We ran PET-OMat-S (machine-learned potential) on CaPd5AlGa (space group Cmcm) and found that its atomic volume is 16.2 A^3/atom. When C10H7I2NO3S (space group P-1) is calculated with HSE06+D3, the atomic volume is 13.6 A^3/atom. When HgCd2SSe2 (space group Cm) is calculated with r2SCAN, the atomic volume is 27.9 A^3/atom. We ran r2SCAN+D3(BJ) on CBr2Se4 (space group Pna21) (+1.5% [010] uniaxial strain) (remark: doubtful: it relaxed to a cell whose proportions differ from the given one's by over 8%) and found that its atomic volume is 27.2 A^3/atom. When unstrained CBr2Se4 (Pna21) is measured, the volume is 26.82 Å³/atom (diffraction). We ran PBEsol on BiTeSe3 (space group P21/m) (at p = 6 GPa) (remark: doubtful: it relaxed to a cell whose proportions differ from the given one's by over 8%) and found that its atomic volume is 24.5 A^3/atom. When V3Re3Sb2 (space group R32) is calculated with r2SCAN, the atomic volume is 15.2 A^3/atom. When CsBrF6 (space group R-3m) is calculated with PET-MAD-S 1.6+D3(BJ) (machine-learned potential), the atomic volume is 17.9 A^3/atom. In experiments on CsBrF6 (R-3), the volume is 17.48 Å³/atom (diffraction). When TiIr4Al3 (space group P4/mmm) is calculated with PBEsol, the atomic volume is 13.8 A^3/atom. When ZrIrGa5 (space group P4/mmm) is calculated with PET-OMat-S (machine-learned potential), the atomic volume is 17.5 A^3/atom. When La2SnBr2 (space group R-3m) is calculated with HSE06+D3, the atomic volume is 36.3 A^3/atom. When ordered Sn1.25Si0.75Pb (space group P3m1) is calculated with PET-OMat-S (machine-learned potential), the atomic volume is 34.4 A^3/atom. We ran r2SCAN on PbSn4S5 (space group R-3m) and found that its atomic volume is 24.9 A^3/atom. When Ru5Co (space group Cmmm) is calculated with SevenNet-0 (machine-learned potential), the atomic volume is 13.6 A^3/atom. When Cu2SrGeS4 (space group I-42m) is calculated with PBEsol, the atomic volume is 19.9 A^3/atom. In the lab, Cu2SrGeS4 (P32) shows a volume of 20.81 Å³/atom (diffraction). When Sc2In2GaN5 (space group R3m) is calculated with PET-OMat-S (machine-learned potential), the atomic volume is 11.8 A^3/atom. When VGaGe (space group P3112) is calculated with PBEsol, the atomic volume is 14.3 A^3/atom. We ran PET-MAD-S 1.6 (machine-learned potential) on TaNbWRu3 (space group P4mm) and found that its atomic volume is 15.5 A^3/atom. When In4AsPSb2 (space group I-4) is calculated with MACE-MPA-0 (machine-learned potential), the atomic volume is 31.7 A^3/atom. When MgNi4Sb2 (space group R-3m) is calculated with r2SCAN, the atomic volume is 16.0 A^3/atom. We ran PBEsol on Mg2NiSe4 (space group Imma) (remark: doubtful: it relaxed to a cell whose proportions differ from the given one's by over 8%) and found that its atomic volume is 21.6 A^3/atom. We ran HSE06+D3 on Ti3PtS8 (space group P-3m1) and found that its atomic volume is 19.5 A^3/atom. When SnTe2 (space group Pa-3) is calculated with PET-OMat-S (machine-learned potential), the atomic volume is 37.0 A^3/atom. We ran HSE12 on rock-salt TaC (-2.4% equibiaxial strain in (111)) and found that its atomic volume is 10.6 A^3/atom. Measurements on unstrained TaC (Fm-3m) find a volume of 11.04 Å³/atom (diffraction). We ran HSE06 on Ta3WTi2C6 (space group P-3m1) (+1% [11-20] uniaxial strain) and found that its atomic volume is 10.6 A^3/atom. We ran PET-MAD-S 1.6 (machine-learned potential) on CuInSn6 (space group R-3) (remark: doubtful: it relaxed to a cell whose proportions differ from the given one's by over 8%) and found that its atomic volume is 26.0 A^3/atom. When CsUAgS3 (space group Cmcm) is calculated with PBEsol, the atomic volume is 26.3 A^3/atom. When CsUAgS3 (Cmcm) is measured, the volume is 27.21 Å³/atom (153 K, diffraction). We ran r2SCAN+D3(BJ) on Ga2Si4O11 (space group P-1) and found that its atomic volume is 13.4 A^3/atom. When BaSrS2O8 (space group P-3m1) is calculated with LDA, the atomic volume is 16.1 A^3/atom. We ran BLYP on MnCo2Ge (space group Fm-3m) and found that its atomic volume is 12.3 A^3/atom. When In3Ga4Sb3As4 (space group R3m) (at p = 4.5 GPa) is calculated with r2SCAN, the atomic volume is 26.0 A^3/atom. We ran PET-OMat-S (machine-learned potential) on Hf2V (space group C2/m) and found that its atomic volume is 19.4 A^3/atom. When SrPb2Sb2 (space group R-3m) is calculated with MACE-MPA-0 (machine-learned potential), the atomic volume is 36.9 A^3/atom.